{"formula": "K3SmAs2S8", "sg": "C2/c", "xc": "r2SCANh", "remark": "4f levels left out", "computed band gap [eV]": 2.8, "lab value": "band gap 2.2 eV (UV/vis/NIR spectroscopy)"}
{"formula": "Ba2BiInS5", "sg": "Cmc21", "case": "on the r2SCAN+rVV10 structure", "xc": "r2SCAN0", "computed band gap [eV]": 3.1, "lab value": "band gap 1.55 eV (UV-vis-NIR optical absorption)"}
{"formula": "beta-gallium(II) sulfide", "sg": "P6_3/mmc", "case": "at the r2SCAN+rVV10 geometry", "xc": "DD-RSH-CAM with spin-orbit coupling", "computed band gap [eV]": 2.7, "lab value": "band gap 2.53 eV (beta polytype, hexagonal, 300 K, photomodulated reflectance)"}
{"formula": "NaH3Se2O6", "sg": "P21/c", "case": "on the r2SCAN structure", "xc": "r2SCAN0", "computed band gap [eV]": 6.8, "lab value": "optical gap 4.95 eV (α, single crystal, 293 K, optical absorption edge)"}
{"formula": "Ti4O7", "sg": "P-1", "xc": "r2SCANh", "computed band gap [eV]": 0.9, "lab value": "Ti4O7 (phase not stated): optical gap 0.25 eV (low-temperature phase, approximate, optical absorption onset)"}
{"formula": "RuIn3", "sg": "P4_2/mnm", "case": "at the r²SCAN equilibrium geometry", "xc": "DFT-HSE06", "computed band gap [eV]": 0.6}
{"formula": "orthorhombic cadmium stannate", "case": "at the r²SCAN equilibrium geometry", "xc": "CAM-B3LYP", "computed band gap [eV]": 5.0}
{"formula": "lanthanum zirconate pyrochlore", "xc": "rVV10", "computed band gap [eV]": 3.9}
{"formula": "lacunar spinel GaV4Se8", "sg": "F-43m", "xc": "vdW-DF3-opt2", "computed band gap [eV]": 0.0, "lab value": "band gap 0.17 eV (cubic lacunar spinel, single crystal, 300 K, infrared reflectivity)"}
{"formula": "Sr3Cu2Sc2O5S2", "sg": "I4/mmm", "case": "at the r²SCAN equilibrium geometry", "xc": "DD-RSH-CAM with spin-orbit coupling", "computed band gap [eV]": 4.0, "lab value": "band gap 3.14 eV (undoped)"}
{"formula": "alpha-Sb5O7I", "xc": "DFT-PBE", "computed band gap [eV]": 2.6, "lab value": "optical gap 3.3 eV (2MC, single crystal, 298 K, optical absorption edge)"}
{"formula": "orthorhombic SZO", "sg": "Pnma", "case": "at the r²SCAN equilibrium geometry", "xc": "HSE06 with spin-orbit coupling", "computed band gap [eV]": 5.3}
{"formula": "Cs2ZnGe3Te8", "sg": "P2_12_12_1", "xc": "PBE0", "computed band gap [eV]": 2.0, "lab value": "band gap 1.07 eV (orthorhombic)"}
{"formula": "Be2C", "sg": "Fm-3m", "xc": "rVV10", "computed band gap [eV]": 1.4}
{"formula": "lanthanum vanadate", "sg": "P2_1/c", "xc": "r2SCAN+D4", "computed band gap [eV]": 4.0, "lab value": "band gap 3.4 eV (monoclinic monazite, powder, 300 K, diffuse reflectance)"}
{"formula": "orthorhombic silicon phosphide", "sg": "Cmc2_1", "case": "at the r2SCAN+rVV10 geometry", "xc": "HISS", "computed band gap [eV]": 2.1, "lab value": "band gap 1.71 eV"}
{"formula": "RbOs2O6", "sg": "Fd-3m", "xc": "HSE06, corrected for spin-orbit coupling", "computed band gap [eV]": 0.0, "lab value": "band gap 0 eV (a metal, no gap)"}
{"formula": "CsCdInTe3", "sg": "C2/c", "xc": "revPBE+D3", "remark": "it relaxed far from the starting structure", "computed band gap [eV]": 1.4, "lab value": "band gap 1.78 eV (direct)"}
{"formula": "pyrophanite (MnTiO3)", "sg": "R-3", "case": "on the r2SCAN+U structure", "xc": "G₀W₀@r2SCAN with spin-orbit coupling", "computed band gap [eV]": 3.3}
{"formula": "CsGdCdSe3", "sg": "Cmcm", "case": "at the r2SCAN+rVV10 geometry", "xc": "PBE0", "computed band gap [eV]": 3.8, "lab value": "band gap 2.54 eV (single crystal, (001) face)"}
{"formula": "stephanite (Ag5SbS4)", "case": "at the r²SCAN equilibrium geometry", "xc": "LC-ωPBE", "computed band gap [eV]": 6.2, "lab value": "band gap 1.62 eV (stephanite, powder, diffuse reflectance spectroscopy)"}
{"formula": "NaInSe2", "sg": "R-3m", "xc": "vdW-DF3-opt2", "computed band gap [eV]": 0.9}
{"formula": "PbCuAsS3", "sg": "Pmn21", "xc": "r2SCAN+D3", "computed band gap [eV]": 1.1, "lab value": "band gap 1.31 eV (orthorhombic)"}
{"formula": "chalcopyrite ZnGeP2", "sg": "I-42d", "case": "on the r2SCAN structure", "xc": "QSGW", "computed band gap [eV]": 2.2, "lab value": "band gap 2.2 eV (chalcopyrite, 0 K, direct)"}
{"formula": "alpha-NiS", "sg": "P63/mmc", "xc": "r2SCAN+D3", "remark": "D3 may have made this false", "computed band gap [eV]": 0.6, "lab value": "band gap 0.15 eV (hexagonal NiAs-type, low-temperature phase, single crystal, optical reflectivity)"}
{"formula": "Na3Sn2ClF6", "sg": "R-3c", "case": "at the r²SCAN equilibrium geometry", "xc": "PBE0", "computed band gap [eV]": 4.9, "lab value": "optical gap 3.88 eV (UV-vis-NIR diffuse reflectance edge)"}
{"formula": "Sr2SnS3F2", "sg": "Pnma", "xc": "DFT (LDA)", "computed band gap [eV]": 1.9, "lab value": "Sr2SnS3F2 (orthorhombic): band gap 3.06 eV"}
{"formula": "spinel CdSc2S4", "case": "at the r²SCAN equilibrium geometry", "xc": "PBE0", "computed band gap [eV]": 2.6, "lab value": "optical gap 2.3 eV (spinel, optical absorption)"}
{"formula": "tetragonal CsPb2Br5", "sg": "I4/mcm", "xc": "optB86b-vdW", "computed band gap [eV]": 3.0, "lab value": "optical gap 3.26 eV (tetragonal, powder, UV-visible absorption spectroscopy)"}
{"formula": "K3Nb2AsSe11", "sg": "Cc", "xc": "MS2", "computed band gap [eV]": 1.5}
{"formula": "ceria (cerium dioxide)", "sg": "Fm-3m", "xc": "DFT-PBE", "computed band gap [eV]": 1.9, "lab value": "band gap 3.2 eV (approximate value)"}
{"formula": "1T-zirconium disulfide", "case": "at the r2SCAN+rVV10 geometry", "xc": "r2SCAN with its own U and V", "computed band gap [eV]": 1.9, "lab value": "band gap 1.82 eV"}